DFT results

Q: What does DFT-LDA give for MoAgP₂Se₆ [C2]?
A: The V/N is 22.5 Å³ per atom.

Experiment gives unstrained Mn2O3 (Ia-3) a volume of 10.43 Å³/atom (diffraction).
Q: What does DFT (PBEsol) give for alpha-manganese(III) oxide [Ia3̄] (under uniaxial strain of +1.5% in the [001] direction)?
A: The V/N is 10.4 Å³ per atom.

As measured, FePt3 (Pm-3m) has a volume of 14.42 Å³/atom (diffraction).
Task: estimate the DFT (PBEsol) result for L12 FePt3 [Pm-3m] (remark: not the ground state).
Answer: V/N 14.3 Å³ per atom

Task: estimate the r²SCAN+rVV10 result for ZnSn₂CuO₄ [P4mm] (at 4 GPa).
Answer: V/N 13.1 Å³ per atom

Q: What does r²SCAN+D3(BJ) give for Ga₄TeSe₃ [P3m1]?
A: The V/N is 26.0 Å³ per atom.

Task: estimate the Stillinger-Weber (force field) result for Zn₅S₃Se₂ [R3m] (biaxially strained by +1.5% in the (101̄0) plane).
Answer: V/N 21.3 Å³ per atom

Q: What does PET-OMat-S (machine-learned potential) give for CaAs2O6 [P-31m]?
A: The V/N is 12.0 Å³ per atom.

Task: estimate the MACE-MPA-0 (machine-learned potential) result for chalcopyrite zinc tin phosphide.
Answer: V/N 23.4 Å³ per atom

Task: estimate the DFT (PBEsol) result for NiRuSi₄ [R3̄m].
Answer: V/N 14.0 Å³ per atom

Task: estimate the PET-OMAD-S (machine-learned potential) result for AlGaN₂ [Cm].
Answer: V/N 10.9 Å³ per atom

Task: estimate the DFT (PBE) result for VTaK₂O₆ [P4mm].
Answer: V/N 14.9 Å³ per atom

In experiments on Y2Si2O7 (P21/m), the volume is 12.79 Å³/atom (diffraction).
Task: estimate the r2SCAN meta-GGA result for yttrium disilicate (Y₂Si₂O₇) [P2₁/m].
Answer: V/N 12.9 Å³ per atom

Task: estimate the DFT (PBEsol) result for Fe8PtNi3 [P-3m1].
Answer: V/N 11.6 Å³ per atom

Q: What does PBE+D3(BJ) give for Ca₂Cl₃Br [P3m1]?
A: The V/N is 28.6 Å³ per atom.

Task: estimate the DFT (PBEsol) result for Cd₃Mg₅S₈ [P222].
Answer: V/N 23.3 Å³ per atom

Task: estimate the DFT (PBE) result for Ti₂N₂O [Cmc2₁].
Answer: V/N 16.7 Å³ per atom

Q: What does DFT (PBEsol) give for ZnPbS₂ [P6̄m2]?
A: The V/N is 25.5 Å³ per atom.

In the lab, HfO2 (P21/c) shows a volume of 11.53 Å³/atom (diffraction).
Q: What does r2SCAN meta-GGA give for hafnium oxide (HfO₂) [P4₂/nmc]?
A: The V/N is 10.9 Å³ per atom.

Task: estimate the GFN1-xTB (tight binding) result for Al₅InP₆ [Pmm2].
Answer: V/N 22.3 Å³ per atom

Q: What does revPBE give for Cu₂TaZr [P4mm]?
A: The V/N is 16.6 Å³ per atom.

As measured, SnO2 (P42/mnm) has a volume of 11.92 Å³/atom (diffraction).
Q: What does MACE-MPA-0 (machine-learned potential) give for scrutinyite-type tin dioxide?
A: The V/N is 12.3 Å³ per atom.

Task: estimate the DFT (PBEsol) result for Rb₂O₆IBr [R3m] (biaxially strained by +1% in the (101̄0) plane).
Answer: V/N 18.3 Å³ per atom

Experimentally, unstrained PbTe (Fm-3m) has a volume of 33.73 Å³/atom (diffraction).
Task: estimate the CHGNet 0.3.0 (machine-learned potential) result for rock-salt PbTe [Fm-3m] (-1.5% uniaxial strain along [111]).
Answer: V/N 35.4 Å³ per atom

Task: estimate the DFT (PBE) result for La₃Cs₃Si₂I₄ [Cc].
Answer: V/N 46.1 Å³ per atom